DFT results

Li2SiO3 (Cmc2_1, orthorhombic)
functional: r2SCAN meta-GGA
bulk modulus: 82 GPa

alabandite (MnS)
functional: r2SCAN meta-GGA
bulk modulus: 84 GPa
experiment: bulk modulus = 81 GPa (alabandite, isothermal, static compression)

Mg3HfZn4 (I4/mmm)
functional: r2SCAN meta-GGA
bulk modulus: 70 GPa

BaCrSeO6 (C2, monoclinic)
functional: r2SCAN meta-GGA
bulk modulus: 109 GPa

Nb4Mn2In5 (P2/m, monoclinic)
functional: r2SCAN meta-GGA
bulk modulus: 107 GPa

C4H10N4O6 (P21/c)
functional: r2SCAN+rVV10
bulk modulus: 22 GPa

Sc4MgRh5 (P4/mmm, tetragonal)
functional: r2SCAN meta-GGA
bulk modulus: 144 GPa

Ti2SnC MAX phase (P6_3/mmc, hexagonal)
functional: r2SCAN meta-GGA
bulk modulus: 146 GPa
experiment: bulk modulus = 152 GPa (211 MAX phase, hexagonal, powder, 300 K, high-pressure synchrotron XRD in DAC)